Calculated properties

Crystal; Space group; Case; experimental value; Method; Remark; Calculated band gap [eV]
zirconium tantalum silicide (ZrTaSi); -; (001)-oriented slab, about 7 Å thick (on the ordered crystal's own axes), with Nb for the outermost Zr; -; PBEsol; -; 0.0
Pd-In-Sn compound Pd3InSn; C2/m, No. 12; (1 0 0) slab, 4.9 Å film; -; r2SCAN; -; 0.0
hexagonal zirconium monoxide (10-10) surface; -; 12.1 Å film; -; v2-sregTM; -; 0.0
indium(I) selenide; -; (001)-oriented slab, about 9 Å thick, with Tl for the outermost In; -; r2SCAN; -; 0.0
WGeAs; C2/m; -; -; HISS+SOC; -; 0.0
Ge2MoO6 (0 0 1) surface; C2/c, No. 15; 10.6 Å film; -; PBEsol+DMFT; -; 0.0
ordered Mg0.5Hg0.5O (0 0 1) surface; C2/c, No. 15; 8.0 Å film; -; HISS; -; 4.6
Mg4La2NiAu; Amm2; (010) surface, 11.0 Å film; -; r2SCAN; -; 0.0
AgAu2InMg2Y3 (1 1 0) surface; Amm2, No. 38; 3.8 Å film; -; r²SCAN+D3(BJ)-ATM+SOC; -; 0.0
CaIn2S4; I422; -; CaIn2S4 (Fd-3m): band gap = 1.98 eV; HSE06; -; 3.1
Mg2Pb3S3Se2 (11-20) surface; R3m, No. 160; 6.0 Å film; -; TASK; -; 1.2
osmium ruthenium phosphide (OsRuP4); P2/m, No. 10; -; -; PBEsol+DMFT; -; 0.7
TiPtAl5; P4/mmm; -; -; HSEsol; -; 0.0
AlGaHgSe2Te2; C2, No. 5; -; -; mBJ; -; 1.7
La2SbO2; I4/mmm; (101) surface, 7.7 Å film; La2SbO2 (anti-ThCr2Si2 type tetragonal, I4/mmm): band gap = 0.17 eV (film, optical absorption); HSE06; -; 0.0
tantalum cobalt silicide (Ta4CoSi); P4/mcc, No. 124; -; -; HISS; -; 0.0
Au3GeSb; P-1, No. 2; -; -; HSEsol; -; 0.0
vanadium molybdenum germanide (V2MoGe6); C222, No. 21; (0 0 1) slab, 13.2 Å film; -; HSE06; -; 0.0
SrInN; P4/nmm; -; -; r2SCAN; -; 0.0
Nb3Ru; Cmcm; (001) surface, 9.0 Å film; -; PBEsol; -; 0.0
GaAl4N2As3; R3m; (11-20) surface, 7.3 Å film; -; HISS; doubtful: the cells may differ in a second way, such as a distortion that only some of them made, so their differences needn't come from the stated change; 2.4
Ni-Rh-Al compound Ni2RhAl4; I4/mmm, No. 139; -; -; PBEsol; -; 0.0
YRhZn; -; (10-10) film, about 12 Å thick (on the ordered crystal's own axes), with Ir for the outermost Rh; -; HSE06; -; 0.0
B2NP; Pmc21; (110) surface, 7.5 Å film; -; HSE12; -; 2.2